Simulation summary

SrNiMnAs2 in I-4m2 by LAK (remark: doubtful) => net magnetic moment 0.60 μB per atom
monoclinic In2GaYN4 in Pm, no. 6 by MACE-MPA-0 (machine-learned potential) => volume 15.5 Å³ per atom
orthorhombic ZrHfNbN3 in Imm2, no. 44 by MACE-MPA-0 (machine-learned potential) => bulk modulus 270 GPa
Sn3Si5 in Pm by PBE => mean distance from the Sn site to its 4 nearest neighbours 2.640 Å
tetragonal InGa2As3 in I-4m2, no. 119, +0.8% equibiaxial strain in (001) by CHGNet 0.3.0 (machine-learned potential) => energy relative to the unstrained cell 0.273 meV/atom, mean in-plane stress, positive in tension 0.197 GPa
zinc-blende hafnium carbide by PBE => bulk modulus 167 GPa [observed: HfC (Fm-3m): bulk modulus = 241 GPa (298 K)]
trigonal ZnAl2 in P-3m1, no. 164, -1% equibiaxial strain in (0001) by PET-OMAD-S (machine-learned potential) => energy relative to the unstrained cell 1.053 meV/atom, mean in-plane stress, positive in tension -1.137 GPa
hcp Cu in P63/mmc by PBE => volume 12.1 Å³ per atom [observed: Cu (Fm-3m): volume = 11.81 Å³/atom (diffraction)]